First-principles data

bcc Fe in Im-3m | DFT (PBEsol) | lattice parameter a 2.786 Å | calculated density 8.576 g cm⁻³ | mean nearest-neighbour distance 2.413 Å | mean Fe–neighbor distance (8 nearest neighbors) 2.413 Å [lab value: a = 2.866 Å (α, cI2, 298 K), density 7.87 g/cm³ (α)]
Ga3Al2Sb5 in I-4m2, Bi substituting for Sb (next to 4 Al), 20% Bi | DFT (PBE) | lattice parameter a 4.446 Å | cell length c 31.08 Å | mean distance between the dopant and its 4 nearest neighbours 2.756 Å | ΔV/V (per-atom volumes) 2.032 %
NaInS2 in R-3m, rhombohedral | DFT (PBEsol) | lattice parameter a 3.800 Å | cell length c 19.89 Å [lab value: a = 3.803, c = 19.89 Å (powder, X-ray diffraction)]
AgCu7O4 in P2/m, P substituting for O (4-fold site), 1 in 8 | DFT (PBEsol) | lattice parameter a 4.476 Å | lattice constant b 5.645 Å | cell length c 6.574 Å | mean distance between the dopant and its 4 nearest neighbours 2.148 Å | ΔV/V (per-atom volumes) 3.898 %
double perovskite Ba2ScNbO6 in Fm-3m, Ti substituting for Nb, 25% Ti | DFT (PBEsol) | lattice parameter a 8.171 Å | mean distance between the dopant and its 6 nearest neighbours 1.981 Å | ΔV/V (per-atom volumes) -0.584 %
Ga2AlP2As in P3m1 | r2SCAN meta-GGA | lattice parameter a 3.909 Å | cell length c 9.569 Å
MoRh in R-3m, rhombohedral, biaxially strained by -1% in the (0001) plane ({111} in cubic notation) | DFT (PBEsol) | lattice parameter a 2.694 Å | cell length c 13.53 Å
RbZnBr3 in P6_3/mmc, hexagonal | DFT (PBEsol) | lattice parameter a 7.345 Å | cell length c 6.307 Å | calculated density 4.402 g cm⁻³ | mean nearest-neighbour distance 2.815 Å | shortest interatomic contact 2.600 Å
Sc4In2AlN7 in R3m, rhombohedral | DFT (PBE) | lattice parameter a 3.203 Å | cell length c 54.52 Å
SrMg2Bi2 in P-3m1 | r2SCAN meta-GGA | lattice parameter a 4.811 Å | cell length c 7.989 Å
Ge4H, sheet | DFT (PBE) | lattice parameter a 4.075 Å | thickness d from the bottommost to the topmost atom 13.81 Å
HfSnO4 in Pmn2_1, orthorhombic | DFT (PBEsol) | lattice parameter a 3.207 Å | lattice constant b 9.606 Å | cell length c 4.806 Å | calculated density 8.101 g cm⁻³ | mean nearest-neighbour distance 2.071 Å | mean Sn–neighbor distance (6 nearest neighbors) 2.072 Å